Calculated properties

Task: estimate the DFT-PBEsol result for Ag$_{3}$AuC$_{4}$N$_{4}$S$_{4}$ [P1, no. 1].
Answer: length of lattice vector a 5.966 angstrom, b-axis lattice constant 6.048 angstrom, c lattice constant 7.965 angstrom, volumetric mass density 4.394 g/cm^3 and mean nearest-neighbour (NN) spacing 1.510 angstrom

Q: What does DFT (r2SCAN) give for V$_{2}$MoO$_{8}$ [Cmm2, no. 35] (-0.75% uniaxial strain along [100])?
A: The length of lattice vector a is 3.628 angstrom, the b-axis lattice constant is 19.25 angstrom, the c lattice constant is 4.090 angstrom, the volumetric mass density is 3.788 g/cm^3, the mean nearest-neighbour (NN) spacing is 1.726 angstrom and the d$_{min}$(Mo–first shell) is 1.700 angstrom.
When V2MoO8 (Cmm2) is measured, a = 3.62, b = 19.4, c = 4.13 Å (diffraction, on the paper's own axes).